Calculated properties

* Nb2MnFe [P4/mmm, No. 123]: DFT-LDA (remark: doubtful) Fermi-surface average of vF 2.982 10⁵ m/s
* Cd2Sn2AsP3 [Cm, No. 8]: PET-OMAD-S (machine-learned potential) V/N 26 Å³/atom
* 1T-TiSe2 [P-3m1, No. 164], P = 6 GPa: rev-vdW-DF2 V/N 19 Å³/atom; vs experiment: TiSe2 (P-3m1) at ambient pressure: volume 21.60 Å³/atom (diffraction)
* C15 LaAl2, P = 3 GPa: GGA-PBEsol lowest ω_opt(Γ) (< 0 if imaginary) 110.6 cm⁻¹
* HfTiO4 [I-4m2, No. 119], (001) biaxial strain, ε = +2%: LDA+U V/N 13 Å³/atom
* SnSi5C6 [C2]: GGA-PBEsol formation energy from the elements -0.1 eV per atom
* OsTeSe [Pmn2_1, No. 31]: MACE-MPA-0 (machine-learned potential) (remark: without LO-TO splitting) highest-frequency Γ mode without LO–TO splitting 228 cm⁻¹
* Hg2SSe [P3m1, No. 156], (0001) biaxial strain, ε = +1.2%: PET-OMat-S (machine-learned potential) strain energy Es 2.005 meV/atom, avg. in-plane stress (+ = tension) 0.930 GPa
* Zr2TiPtSi4 [Pm, No. 6], (100) biaxial strain, ε∥ = +2%, ε⊥ = 0: GGA-PBE average DOS within approximately ±0.2 eV of the Fermi level 0.498 states/eV per atom, strain energy Es 10.98 meV/atom, avg. in-plane stress (+ = tension) 5.118 GPa
* ThTc2Si2 [I4/mmm, No. 139], (001) biaxial strain, ε = -0.8%: SevenNet-l3i5 (machine-learned potential) strain energy Es 1.139 meV/atom, avg. in-plane stress (+ = tension) -1.261 GPa
* SnSb2Te4, atomically thin sheet, ε_biax = +2% in plane: HSE06@PBE (remark: doubtful: the k-points may have missed a band edge, or a crossing of bands) calculated Eg 0.8 eV
* MnFeNi2 [I-4m2, No. 119], (001) biaxial strain, ε = +2.4%: MEAM (force field) (remark: not the ground state) V/N 12 Å³/atom
* wurtzite ZnS, (0001) biaxial strain, ε = -0.5%: HSE06@PBE calculated Eg 3.2 eV; vs experiment: unstrained ZnS (2H, P63mc): band gap 3.91 eV (2 K, gap at Gamma)
* Hf2TiNbN4 [Pmmm, No. 47], (100) biaxial strain, ε = +2%: GGA-PBEsol V/N 11 Å³/atom
* HfZrO4 [P-4m2, No. 115]: r²SCAN (remark: doubtful: it includes the strain energy of another functional's geometry) formation energy from the elements -3.8 eV per atom
* Mg2SeTe [Pmn2_1, No. 31]: PBEsol+D3 (remark: doubtful) hole effective mass mh* harmonically averaged over directions 0.519 m_0